DFT results

| crystal | space group | method | volume [A^3/atom] | expt. |
|---|---|---|---|---|
| cubic NaKTe | F-43m | PET-MAD-S 1.6 (machine-learned potential) | 38.9 | NaKTe (Pnma): volume 33.78 Å³/atom (diffraction) |
| tetragonal Sc3Zr | P4/mmm | PET-OMat-S (machine-learned potential) | 24.1 | - |
| trigonal NaPtO6I | P312 | LDA | 12.5 | - |
| tetragonal TiPd3 | I4/mmm | LDA | 14.2 | TiPd3 (Pm-3m): volume 13.94 Å³/atom (diffraction) |